Computed values

| compound | space group | case | functional | remark | result | measured |
|---|---|---|---|---|---|---|
| WB4 | Immm, No. 71 | +1.5% equibiaxial strain in (001) | rev-vdW-DF2 | - | calculated energy band gap 0.00 eV | - |
| Fe2LaBaO6 | Fm-3m, No. 225 | uniaxial strain ε = -3% along [111] | DFT (PBEsol) | - | electronic density of states near the Fermi level (within about 0.2 eV) 0.337 states/eV per atom; electron spin polarization in an energy window around E_F -47.36 %; largest on-site spin moment 2.702 Bohr magnetons; energy relative to the unstrained structure 9.424 meV atom⁻¹; uniaxial stress (tension positive) -8.653 GPa | - |
| ZrN | P63/mmc, No. 194 | uniaxial strain ε = -0.5% along [0001] | DFT (PBEsol) | - | lattice parameter along the a axis 3.166 Å; c lattice constant 5.410 Å; density 7.441 g/cm3; average nearest-neighbour interatomic distance 2.274 Å; shortest center-to-vertex distance in the N coordination polyhedron 2.274 Å; maximum first-shell N–neighbour separation r_max 2.274 Å | unstrained ZrN (Fm-3m): density = 7.18 g/cm³ |
| Co2Nb | Fd-3m, No. 227 | - | SevenNet-0 (machine-learned potential) | - | lowest optical-branch frequency at the BZ center (negative for an imaginary mode) 53.82 cm^-1 | - |
| FeRhAsBi | P3m1, No. 156 | - | PET-OMat-S (machine-learned potential) | not the ground state | average volume per atom 18.7 Å^3/atom | - |
| GeSi7C8 | R3m | +1.6% biaxial strain in the (0001) plane | DFT (PBE) | - | m_h* (harmonic average over directions) 0.642 m_e; energy relative to the unstrained structure 9.247 meV atom⁻¹; half-trace of the in-plane stress tensor (compression negative) 8.377 GPa | - |
| GeSiO4 | P63mc | - | HSE06@PBE | - | calculated minimum vertical band gap 6.229 eV | - |
| Li3PS4 | I-42m, No. 121 | at a pressure of 5 GPa | r2SCAN meta-GGA | without LO-TO splitting | highest optical phonon frequency at Γ 561 cm^-1 | - |
| Al2SeS | - | two-dimensional crystal | revPBE | doubtful | m_h* (harmonic average over directions) 2.649 m_e | - |
| β-Nb2N | - | - | DFT-LDA | - | calculated energy band gap 0.00 eV | Nb2N (hexagonal, P63/mmc): band gap = 0 eV (a metal, no gap) |
| rock salt GaTe | Fm-3m, No. 225 | - | DFT-LDA | - | bulk modulus B 60 GPa | GaTe (C2/m): bulk modulus = 30 GPa (lattice constants under pressure) |
| AlGa6Sb7 | R3, No. 146 | - | SevenNet-l3i5 (machine-learned potential) | - | Voigt–Reuss–Hill shear modulus 17.11 GPa; Young's modulus (Voigt–Reuss–Hill average) 42.48 GPa; elastic stiffness coefficient c11 52.62 GPa; elastic stiffness coefficient c12 16.23 GPa; elastic stiffness coefficient c13 13.42 GPa; elastic stiffness coefficient c33 55.32 GPa | - |
| SnMg2SiN4 | C2, No. 5 | - | r2SCAN meta-GGA | - | lattice parameter along the a axis 10.06 Å; unit-cell parameter b 4.702 Å; c lattice constant 9.282 Å; density 4.296 g/cm3; average nearest-neighbour interatomic distance 1.891 Å; lattice parameter β (conventional cell) 117.7 deg | - |
| TaS2 | - | two-dimensional crystal | DFT (PBEsol) | - | lattice parameter along the a axis 3.299 Å; average nearest-neighbour interatomic distance 2.462 Å; distance between the outermost atomic planes 3.120 Å | - |
| MoWTe4 | - | two-dimensional crystal, in-plane strain: +1.6%, biaxial | HSE06@PBE | doubtful: the k-points may have missed a band edge, or a crossing of bands | calculated energy band gap 1.36 eV | - |
| LuOI | P4/nmm, No. 129 | +1% equibiaxial strain in (001) | PBE+D3(BJ) | - | lowest optical-branch frequency at the BZ center (negative for an imaginary mode) 49.83 cm^-1; ⟨ε_∞⟩ 5.070; isotropically averaged refractive index n(λ → ∞) 2.252; birefringence Δn (n_e − n_o) -0.219 | - |